Calculated properties

ordered Mo0.5W0.5S2 [P-6m2], Sb-for-Mo substitution, 1 in 4
functional: B3LYP
computed widest gap near the Fermi level: 0.347 eV
computed gap between filled and empty levels: 0.000 eV
measured: undoped Mo0.5W0.5S2 (alloy, P63/mmc): band gap 1.4 eV (photoluminescence at ambient conditions)

indium monoselenide [Pnnm], (001) facet, 4.1 Å film
functional: MACE-MPA-0+D3(BJ) (machine-learned potential)
surface energy: 0.27 J/m²

cubic europium difluoride
functional: SevenNet-l3i5 (machine-learned potential)
volume: 16.9 Å³ per atom
measured: volume 16.23 Å³/atom (diffraction)

Cu4Ni, thin film exposing the (001) face, about 11 Å thick ({311} on the underlying cubic axes), with Al for the outermost Cu
functional: BLYP
density of states within about 0.2 eV of the Fermi level: 0.445 states/eV per atom

wurtzite cadmium(II) oxide [P6_3mc], (11-20) facet, 5.5 Å film
functional: LDA
ionization potential: 6.17 eV

Br3GaIn3 [Pm-3m], Al-for-Ga substitution, 1 in 4
functional: r2SCAN
lattice constant a: 5.926 Å
mean distance from the doped site to its 6 nearest neighbours: 2.974 Å
change in volume per atom: 0.161 %

TiZrPTe2 [R3m]
functional: LDA
lowest optical phonon at the zone centre (negative if imaginary): 77.48 cm⁻¹

Au4In4SnSb3 [Amm2]
functional: MACE-MPA-0 (machine-learned potential)
energy of formation: -0.13 eV per atom

SSeTi, neutral Se vacancy in a sheet, 36-atom cell
functional: HSE06
net spin moment of the cell: 1.996 μB
largest spin moment on one atom: 0.339 μB

ordered NaTa0.5Nb0.5O3 [C2]
functional: SevenNet-l3i5 (machine-learned potential)
bulk modulus: 68 GPa

ordered Sb2Se1.5S1.5 [Pmn2_1], 2D form, 1 layer
functional: PBE+D3(BJ)
computed smallest direct gap: 1.165 eV
measured: Sb2Se1.5S1.5 (alloy, Pnma): band gap 1.33 eV (nanostructure, optical absorption)

BiGeSbTe4 [R3m], 2D form, 2 layers
functional: LDA
remark: doubtful: it includes the strain energy of another functional's geometry
cleavage energy: 0.32 J/m²

ordered GaTe0.125Se0.375S0.5, 2D form
functional: HSE06
remark: doubtful: it includes the strain energy of another functional's geometry
energy of mixing from Ga2SeS and Ga2TeS as such sheets: 3.057 meV/atom

yttrium tetraboride [P4/mbm], (100) facet, 3.5 Å film
functional: PBE
mean distance to the nearest neighbour: 1.820 Å
distance between the film's outermost nuclei: 2.418 Å
shortest distance between two atoms: 1.534 Å

Ba4HfZrPb2O12 [I4/mmm]
functional: PBEsol
remark: doubtful: the cell and its end members may not have kept one structure
energy of mixing from Ba2ZrPbO6 and Ba2HfPbO6 in the P4/mmm structure: -0.173 meV/atom

TiW7 [P2/m], neutral W-on-Ti antisite, 32-atom cell, Ti-rich
functional: PET-OMat-S (machine-learned potential)
defect formation energy: 0.16 eV

ordered Mg0.75Cd0.125Zn0.125O [P2/m], neutral Mg vacancy (site 4 of 4), 32-atom cell
functional: WC
net spin moment of the cell: 1.998 μB
largest spin moment on one atom: 0.245 μB

WC-type molybdenum mononitride [P-6m2], (11-20) facet, 10.0 Å film
functional: rev-vdW-DF2
surface energy: 2.36 J/m²

B2 RuZr
functional: AM05
density of states within about 0.4 eV of the Fermi level: 0.354 states/eV per atom

La3LuO6 [P3m1], (11-20) facet, 3.9 Å film
functional: PET-OMat-S (machine-learned potential)
surface energy: 0.81 J/m²

CsCl-type HgLa [Pm-3m], (110) facet, 8.3 Å film
functional: r2SCAN
remark: doubtful: it includes the strain energy of another functional's geometry
surface energy: 0.75 J/m²

ordered ZnSe0.2Te0.8 [Imm2], (100) facet, 6.4 Å film
functional: PET-OMat-S (machine-learned potential)
surface energy: 0.25 J/m²

K2HgO2 [I4/mmm], (110) surface, 8.3 Å film
functional: LDA
remark: doubtful: it includes the strain energy of another functional's geometry
surface energy: 0.27 J/m²

C4Nb2TaTi [P2/m], neutral Ta vacancy, 32-atom cell, from the pure elements
functional: PET-OMat-S (machine-learned potential)
defect formation energy: 5.11 eV

ordered Ga1.5Al0.5BP3 [Cm]
functional: PET-OMAD-S (machine-learned potential)
volume: 16.9 Å³ per atom

CdI2-type platinum diselenide, neutral interstitial Pt, under -2% of biaxial strain in the (0001) plane, 27-atom cell
functional: PBE+D3(BJ)
density of states within about 0.4 eV of the Fermi level: 0.358 states/eV per atom

Rh3Si2, thin film exposing the (0001) face, about 10 Å thick, with Pt for the outermost Rh
functional: LDA
computed band gap: 0.00 eV

Co3Ge2SiTi3 [P-6]
functional: r2SCAN
remark: doubtful: it includes the strain energy of another functional's geometry
energy of formation: -0.62 eV per atom

AlGaTe2, sheet
functional: r2SCAN
electron affinity: 3.52 eV

ordered Ge0.375Si0.625 [P3m1], As-for-Ge substitution (site 3 of 3), 1 in 12
functional: SevenNet-0 (machine-learned potential)
substitution energy: -0.11 eV

bcc chromium metal, (111) facet, 9.9 Å film
functional: RPBE
remark: doubtful
computed band gap: 0.00 eV
measured: bulk Cr (bcc, Im-3m): band gap 0 eV (a metal, no gap)

ordered MoSe0.25S1.25Te0.5, 2D form
functional: LAK
computed band gap: 1.56 eV